Computed values

[PET-OMAD-S (machine-learned potential)] La3HfBi5 (#193), Sr-on-La substitution, 1 in every 12 substituted: substitution energy E_sub = 0.3 eV
[r²SCAN] LaCu2SnSb (Cmme): cell parameter a = 6.317 Å, b lattice parameter = 6.327 Å, c lattice constant = 10.77 Å
[PBEsol] Mo2SSe2Te, Cl-on-S substitution in a sheet, 1 in every 6 substituted (remark: doubtful: the cell isn't fully relaxed): workfunction = 4.0 eV
[GW (G₀W₀@HSE06)] MgZn2O3 (#11): calculated largest energy gap near the Fermi level = 4.413 eV, calculated ε(lowest unoccupied) − ε(highest occupied) = 4.413 eV; vs lab value: MgZn2O3 (alloy, P63mc): band gap 3.99 eV (film, optical transmission)
[HSE03] Ti4Ru (#166), (10-10) face, 5.1 Å thin film: workfunction = 3.4 eV
[PET-OMat-S (machine-learned potential)] RuCoAl (#63) (remark: without LO-TO splitting): highest phonon wavenumber at q = 0 (without LO–TO splitting) = 397 cm⁻¹
[vdW-DF3-opt2] Hf2Zr2S5Te3 (#1), neutral vacancy on the Te sublattice (site 3 of 3), 24 atoms/cell: N(E) within ~0.4 eV of EF = 0.324 states/eV per atom
[PBEsol] SrCuAs (#194), (11-20) face, 8.4 Å thin film: VBM depth below vacuum = 3.5 eV
[PBEsol] MgTi4InC2 (P-6m2), neutral In-on-Mg antisite, 32-atom cell, from the pure elements: E_f = -1.1 eV
[r2SCAN+rVV10] potassium hexachloromanganate(II) (#229), neutral vacancy on the Mn sublattice, 44 atoms/cell: M_tot per cell = 13 μB, maximum local spin moment = 4.375 μB
[PBEsol] Sc4Pt2CuZn (#12): N(E) within ~0.4 eV of EF = 0.652 states/eV per atom
[optB88-vdW] Ba2MgF6 (#164), O-on-F substitution, 1 in every 18 substituted: calculated largest energy gap near the Fermi level = 5.342 eV, calculated ε(lowest unoccupied) − ε(highest occupied) = 0.940 eV